In the lab, Mg3BN3 (P63/mmc) shows a volume of 12.46 Å³/atom (diffraction).
Task: estimate the SOGGA result for hexagonal magnesium boron nitride.
Answer: atomic volume 12.3 A^3/atom